First-principles data

When Pt2NiAl3 in R3m is calculated with HSE06, the compression modulus is 143 GPa. When Ta2Rh in I4/mcm (lattice fixed to that of Ta2Co) is calculated with PBEsol, the ρ_0λ along c is 13.53 10⁻¹⁶ Ω m². We ran PBEsol+SOC on YTeH in P-6m2 (remark: doubtful) and found that its conduction-band effective mass is 0.32 m_e. We ran PET-OMAD-S (machine-learned potential) on alpha-MgSO4 (remark: without LO-TO splitting) and found that its ω_max(Γ) is 1243 cm-1. As measured, MgSO4 (Pnma) has a highest zone-centre phonon of 1256 cm⁻¹ (powder, Raman spectroscopy). When AlAsSiSe in P3m1 is calculated with MACE-MPA-0+D3(BJ) (machine-learned potential) (remark: without LO-TO splitting), the ω_max(Γ) is 460 cm-1. When L12 TiAl3 in Pm-3m is calculated with HSE12s, the mean atomic volume is 15.4 Å³ per atom. When AlB5P5As in Pm (+2% uniaxial strain along [010]) is calculated with r2SCAN, the lowest q = 0 optical phonon frequency ν_opt (minus sign if imaginary) is 76.56 cm-1. When Ba3Sc2ZrO9 in P-3m1 (ε_biax = +4.5% in the (11-20) plane) is calculated with rMS-RPBEl, the mean density of states in a window of roughly ±0.4 eV centred on E_F is 0.784 states/eV per atom. When SrZrO3 in P2_1/m is calculated with PBEsol, the static dielectric constant κ is 8.2. As measured, SrZrO3 (Pnma) has a static permittivity of 38 (ceramic, 293 K, at 1 MHz). When InAgAs2 in P2/m is calculated with PBEsol (remark: without LO-TO splitting), the ω_max(Γ) is 217 cm-1. When Cd3ZnO4 in Cmmm is calculated with PBEsol, the E_form is -1.11 eV/atom. When ScPtNiIn in I-4m2 is calculated with LDA, the theoretical band-gap energy is 0.00 eV. When CsRb2AgF4 in Imm2 is calculated with LDA, the E_form is -2.34 eV/atom. We ran PBEsol on NbRhPtPd in I-4m2 and found that its mean atomic volume is 14.9 Å³ per atom. We ran LDA on In3GaP3As in Pm (at 4 GPa) and found that its theoretical band-gap energy is 0.49 eV. When CrPt4Pd in Pmmm is calculated with r2SCAN, the mean atomic volume is 14.9 Å³ per atom. When Ca3SeSiC2 in Cmmm is calculated with TM (remark: doubtful: the cell and its end members may not have kept one structure), the excess enthalpy over a mechanical mixture of Cmmm Ca3SeC3 and Cmmm Ca3SeSi3 is 316.1 meV atom⁻¹. We ran r2SCAN on AgBiSCl2 in Cmcm and found that its a is 4.020 Å, its lattice parameter b is 13.84 Å, its c is 8.730 Å, its crystallographic density D_x is 5.742 g cm⁻³ and its average nearest-neighbour interatomic distance is 2.643 Å. Experiment gives it a = 3.971, b = 13.712, c = 8.824 Å (diffraction, on the paper's own axes). When InAl2As2Sb in P3m1 is calculated with SevenNet-0 (machine-learned potential) (remark: without LO-TO splitting), the ω_max(Γ) is 316 cm-1. When NiGaO3 in P6_3/mmc is calculated with PBEsol, the mean density of states in a window of roughly ±0.2 eV centred on E_F is 0.254 states/eV per atom, the spin polarization around the Fermi energy is 99.14 % and the largest local magnetic moment (spin contribution) is 0.767 μB. We ran PBEsol on GeSiO4 in Cmmm and found that its lowest q = 0 optical phonon frequency ν_opt (minus sign if imaginary) is 181.5 cm-1, its isotropic average of the lattice thermal conductivity tensor at 300 K is 49.20 W m-1 K-1 and its average lattice thermal conductivity of the isotopically pure crystal at 300 K is 51.59 W m-1 K-1. We ran HSE12s on HfZrSi2As2 in P4mm (on the lattice of HfZrGe2As2) (remark: doubtful) and found that its mean density of states in a window of roughly ±0.2 eV centred on E_F is 0.275 states/eV per atom. We ran HSE12s on Cu2HgSiS4 in Pc and found that its theoretical E_g^dir is 2.231 eV and its m_h* (harmonic average over directions) is 0.625 m_e. We ran r²SCAN0 on Cd4S2SeTe in R3m and found that its theoretical E_g^dir is 1.666 eV. When YRhSi in P4/nmm is calculated with HSE06, the mean atomic volume is 18.8 Å³ per atom. We ran MS1 on YInAl2N4 in I-4 and found that its mean atomic volume is 13.3 Å³ per atom. When Ba2SnGeO6 in P2_1 is calculated with LDA (remark: doubtful: it includes the strain energy of another functional's geometry), the E_form is -2.50 eV/atom. We ran PET-OMat-S (machine-learned potential) on Y2Mn3FeAl4C2 in Fmmm and found that its mean atomic volume is 14.1 Å³ per atom. We ran r2SCAN on Pt10PbGe in P-1 (remark: without LO-TO splitting) and found that its ω_max(Γ) is 208 cm-1. When Au2SnSb in R3m is calculated with PBEsol (remark: without LO-TO splitting), the ω_max(Γ) is 125 cm-1. We ran PBEsol on Au2Pd3In in P-6m2 and found that its mean density of states in a window of roughly ±0.2 eV centred on E_F is 1.216 states/eV per atom, its Voigt–Reuss–Hill shear modulus is 23.80 GPa, its Hill Young's modulus E_H is 67.73 GPa, its second-order elastic constant C11 is 189.3 GPa, its second-order elastic constant C12 is 140.2 GPa and its second-order elastic constant C13 is 121.3 GPa. When WMnFeAl in F-43m is calculated with PBEsol, the second-order elastic constant C44 is 152.6 GPa, the isotropic Poisson ratio (VRH) is 0.261, the longitudinal wave velocity of the polycrystalline aggregate is 6.519 km s⁻¹, the aggregate shear-wave velocity V_S is 3.708 km s⁻¹ and the elastic Debye temperature θ_D is 533.2 K.